First-principles data

Ni$_2$Ga$_2$Pb (P$\bar{3}$m1) | LDA (remark: without LO-TO splitting) | highest optical phonon frequency at Γ 271 cm^-1
Si2CSn (Fmm2), +3% biaxial strain in the (010) plane | PBEsol (remark: without LO-TO splitting) | highest optical phonon frequency at Γ 663 cm^-1
HfO$_2$ (C2/m) | r²SCAN (remark: without LO-TO splitting) | highest optical phonon frequency at Γ 845 cm^-1; vs experimental value: HfO2 (monoclinic, P21/c): highest zone-centre phonon 774 cm⁻¹ (highest Raman-active mode, Raman spectroscopy)
B2 CoAl | LDA (remark: without LO-TO splitting) | highest optical phonon frequency at Γ 351 cm^-1
Al$_2$SbAs (P4/mmm), +2.4% uniaxial strain along [110], other dimensions held | PBEsol (remark: without LO-TO splitting) | highest optical phonon frequency at Γ 277 cm^-1
Cu$_2$ZnBr$_4$ (P$\bar{4}$2m), at 3 GPa | GFN1-xTB (tight binding) (remark: without LO-TO splitting) | highest optical phonon frequency at Γ 217 cm^-1
VZn5 (P2/m), on the lattice of ZrZn5 | PET-OMat-S (machine-learned potential) (remark: without LO-TO splitting) | highest optical phonon frequency at Γ 191 cm^-1
CuAl2-type AgIn$_2$ | HSE12 (remark: doubtful: differences from other cells or methods may come from unequal k-meshes, smearings or other settings; without LO-TO splitting) | highest optical phonon frequency at Γ 179 cm^-1
SrZrAu$_2$ (P4/mmm) | PBEsol (remark: without LO-TO splitting) | highest optical phonon frequency at Γ 157 cm^-1
LaAgSb (P$\bar{6}$m2) | HSE06 (remark: without LO-TO splitting) | highest optical phonon frequency at Γ 185 cm^-1
MgZnS$_2$ (I$\bar{4}$2d), +1% uniaxial strain along [110] | PBEsol (remark: without LO-TO splitting) | highest optical phonon frequency at Γ 349 cm^-1
HfZrIn (P4/nmm) | HISS (remark: without LO-TO splitting) | highest optical phonon frequency at Γ 184 cm^-1
GaSnSb (P-3m1), -3% uniaxial strain along [1-100] | r²SCAN (remark: without LO-TO splitting) | highest optical phonon frequency at Γ 245 cm^-1
In$_6$N$_5$P (P31m) | r²SCAN (remark: without LO-TO splitting) | highest optical phonon frequency at Γ 569 cm^-1
TiSi$_2$C$_3$ (P6$_3$mc) | PET-MAD-S 1.6 (machine-learned potential) (remark: without LO-TO splitting) | highest optical phonon frequency at Γ 866 cm^-1
PbSi7C2Ge6 (Imm2), +1.6% uniaxial strain along [001], other dimensions held | r²SCAN (remark: without LO-TO splitting) | highest optical phonon frequency at Γ 622 cm^-1
Zr$_2$PdAu (Fm$\bar{3}$m) | PET-OMat-S (machine-learned potential) (remark: without LO-TO splitting) | highest optical phonon frequency at Γ 162 cm^-1
SnSSe (P63mc) | rVV10 (remark: without LO-TO splitting) | highest optical phonon frequency at Γ 294 cm^-1
In4AlGaN6 (Pm) | PET-OMat-S (machine-learned potential) (remark: without LO-TO splitting) | highest optical phonon frequency at Γ 647 cm^-1
A15 V$_3$Ir (Pm$\bar{3}$n), -3% uniaxial strain along [001] | r²SCAN (remark: without LO-TO splitting) | highest optical phonon frequency at Γ 363 cm^-1
zinc-blende BeSe (F-43m), -1.2% biaxial strain in the (111) plane | CAM-B3LYP (remark: without LO-TO splitting) | highest optical phonon frequency at Γ 528 cm^-1; vs experimental value: BeSe (F-43m): highest zone-centre phonon 501 cm⁻¹ (film, Raman scattering)
ScIn$_2$GaO$_6$ (P$\bar{6}$m2) | PBEsol (remark: without LO-TO splitting) | highest optical phonon frequency at Γ 646 cm^-1
Mg2Ru3In (Cmmm) | PET-OMat-S (machine-learned potential) (remark: without LO-TO splitting) | highest optical phonon frequency at Γ 326 cm^-1
scheelite-type ScVO$_4$ | SevenNet-0 (machine-learned potential) (remark: without LO-TO splitting) | highest optical phonon frequency at Γ 781 cm^-1; vs experimental value: highest zone-centre phonon 826.1 cm⁻¹ (powder, Raman)
Sc$_3$Ir$_2$Ga (P4/mmm) | PET-OMAD-S (machine-learned potential) (remark: without LO-TO splitting) | highest optical phonon frequency at Γ 298 cm^-1
Zn$_5$SeTe$_4$ (R3m) | r²SCAN (remark: without LO-TO splitting) | highest optical phonon frequency at Γ 221 cm^-1
D022 VAl$_3$, -0.5% biaxial strain in the (110) plane | HISS (remark: without LO-TO splitting) | highest optical phonon frequency at Γ 420 cm^-1
Pd$_4$Mg$_3$Al (I4/mmm) | HSE06 (remark: without LO-TO splitting) | highest optical phonon frequency at Γ 318 cm^-1
Cu3AsTe2Se2 (C2) | r²SCAN (remark: without LO-TO splitting) | highest optical phonon frequency at Γ 208 cm^-1
Cd$_2$STe (Pmn2$_1$), at 1 GPa | PBEsol (remark: without LO-TO splitting) | highest optical phonon frequency at Γ 277 cm^-1
Li$_2$InGaO$_4$ (I$\bar{4}$), at 12 GPa | PET-OMat-S+D3(BJ) (machine-learned potential) (remark: without LO-TO splitting) | highest optical phonon frequency at Γ 671 cm^-1
Mo$_3$Rh$_2$Ni (P$\bar{6}$m2) | MACE-MPA-0 (machine-learned potential) (remark: without LO-TO splitting) | highest optical phonon frequency at Γ 193 cm^-1